Computed values

When GeSe (Pnma) is measured, the electron affinity is 4.27 eV (ionisation energy less the band gap).
Task: estimate the PBE result for a nanosheet of orthorhombic GeSe (3 ML).
Answer: electron affinity 3.59 eV

Task: estimate the PBE+D3 result for the (010) S-phase MgCuAl2 surface (t_film = 9.2 Å) (remark: doubtful: the cell isn't fully relaxed).
Answer: surface energy 1.37 J/m2

Q: What does PBE give for the (101) surface of PtCuAl4 (P4/mmm) (10.1 Å film)?
A: The theoretical band gap is 0.00 eV.

Task: estimate the PW91 result for the (010) FeB-type YPt surface (Pnma) (t_film = 6.7 Å).
Answer: density of states within about 0.2 eV of the Fermi level 0.559 states/eV per atom

Task: estimate the PBEsol result for a neutral Ga vacancy in CoGa2O4 (Fd-3m) (28-atom cell, from the pure elements) (remark: doubtful: it includes the strain energy of another functional's geometry).
Answer: formation energy 4.87 eV

Q: What does PET-OMAD-S (machine-learned potential) give for the (100) Al3PAs2 surface (I-4m2) (t_film = 4.0 Å)?
A: The surface energy is 0.73 J/m2.

Task: estimate the PBE result for the (001) ScAg2 surface (I4/mmm) (t_film = 9.0 Å).
Answer: mean distance to the nearest neighbour 2.934 Å, distance between the film's outermost nuclei 7.614 Å and shortest distance between two atoms 2.917 Å

Q: What does MACE-MPA-0+D3(BJ) (machine-learned potential) give for CdHgSe2 (P3m1)?
A: The volume is 29.3 Å³/atom.

Measurements on undoped Ta2O5 (phase not stated) find a band gap of 3.9 eV.
Task: estimate the r2SCANh result for a neutral O vacancy (site 3 of 3) in B-Ta2O5 (C2/c) (28-atom cell).
Answer: theoretical widest gap near the Fermi level 2.417 eV and theoretical gap between filled and empty levels 1.340 eV

Task: estimate the HSE06 result for the (010) surface of SnGeTe2 (Cm) (8.6 Å film).
Answer: electron affinity 3.86 eV

Q: What does PBE0@PBE give for a nanosheet of Ge2NBr (Pmn21) (1L)?
A: The theoretical smallest direct gap is 2.401 eV.

Task: estimate the PBEsol result for the (010) TiIrSi2 surface (P21/m) (t_film = 8.0 Å).
Answer: surface energy 1.56 J/m2

Task: estimate the PBE result for Te substituting for I (5-fold site) in CsCu2I3 (Cmcm) (1 in 12).
Answer: lattice constant a 11.26 Å, lattice constant b 14.33 Å, lattice constant c 5.762 Å, mean distance from the doped site to its 2 nearest neighbours 2.465 Å and change in volume per atom -0.083 %

Task: estimate the PBE result for a substitutional Bi impurity at the Ge site (BiGe) (site 1 of 3) in ordered Ge0.75Si0.25O2 (P2) (sublattice concentration 1/6) (remark: doubtful).
Answer: net spin moment of the cell 0.255 μB and largest spin moment on one atom 0.058 μB

Q: What does PBE give for ordered Al0.25Ga0.75Sb (P3m1)?
A: The formation energy is -0.15 eV/atom.

Task: estimate the PBE result for the (11-20) surface of MgZnSSe (P3m1) (4.1 Å film).
Answer: electron affinity 3.24 eV

Q: What does revPBE give for In5GaP3As3 (Cm) (remark: doubtful: it includes the strain energy of another functional's geometry)?
A: The formation energy is -0.25 eV/atom.

Task: estimate the r2SCAN+D4+SOC result for a substitutional Bi impurity at the Zn site (BiZn) in ordered Mg0.5Zn0.5O (R-3m) (sublattice concentration 1/8) (remark: doubtful: it includes the strain energy of another functional's geometry).
Answer: substitution energy 5.66 eV

Task: estimate the PBEsol result for the (010) Cd3Se2S surface (Cmc21) (t_film = 3.7 Å).
Answer: surface energy 0.28 J/m2

Q: What does LDA give for the (010) MnP-type NiGe surface (t_film = 5.1 Å)?
A: The surface energy is 1.83 J/m2.

Task: estimate the r2SCAN result for a substitutional Sn impurity at the As site (SnAs) in anti-Ruddlesden–Popper Ca4As2O (with 25% tin).
Answer: lattice constant a 4.574 Å, lattice constant c 15.94 Å, mean distance from the doped site to its 9 nearest neighbours 3.260 Å and change in volume per atom 4.690 %

Q: What does r2SCAN give for the (11-20) Co2PtNi2 surface (R3m) (t_film = 5.1 Å)?
A: The density of states within about 0.2 eV of the Fermi level is 0.850 states/eV per atom, the spin polarisation near the Fermi level is -53.74 % and the largest spin moment on one atom is 2.125 μB.

Task: estimate the PBE0 result for SrPbZrTiO6 (Pmm2) (remark: doubtful: it includes the strain energy of another functional's geometry).
Answer: energy of mixing from Pb2ZrTiO6 and Sr2ZrTiO6 in the P4mm structure 2.969 meV/atom

Q: What does r2SCAN give for a substitutional Cd impurity at the Mg site (CdMg) in MgGa3 (P63/mmc) (sublattice concentration 1/6)?
A: The substitution energy is 0.80 eV.

Q: What does LDA give for a nanosheet of ZrSnS4 (P2/m) (4 ML)?
A: The work function is 6.63 eV.

Task: estimate the r2SCAN result for the (100) ZrCuSiAs surface (P4/nmm) (t_film = 5.5 Å) (remark: doubtful: it includes the strain energy of another functional's geometry).
Answer: surface energy 1.83 J/m2

Task: estimate the PBE result for the (001) surface of rutile GeO2 (P42/mnm) (7.2 Å film) (remark: doubtful: it includes the strain energy of another functional's geometry).
Answer: surface energy 1.89 J/m2

Task: estimate the PET-OMat-S (machine-learned potential) result for the (001) pyrite PdSe2 surface (t_film = 6.2 Å).
Answer: surface energy 0.20 J/m2

Task: estimate the vdW-DF result for a neutral Cd vacancy defect (VCd) (next to 1 Se and 3 Te) in ordered CdSe0.5Te0.5 (R3m) (simulation box of 28 atoms) (remark: doubtful: the moment doesn't fit the electron count, so bands are partly filled on this k-mesh).
Answer: theoretical widest gap near the Fermi level 0.435 eV and theoretical gap between filled and empty levels 0.000 eV

Task: estimate the r2SCAN result for a neutral Mo vacancy defect (Va_Mo) (9-fold site) in V2Mo8Ge3Si3 (C2) (32-atom cell, chemical potentials of the pure elements).
Answer: formation energy 1.56 eV

Task: estimate the SevenNet-0 (machine-learned potential) result for the (100) Sr2CuO3 surface (Immm) (t_film = 7.1 Å).
Answer: surface energy 1.06 J/m2

Q: What does r2SCAN give for a neutral Tl interstitial in RbTlTe (Pnma) (24-atom cell)?
A: The theoretical widest gap near the Fermi level is 1.034 eV and the theoretical gap between filled and empty levels is 0.000 eV.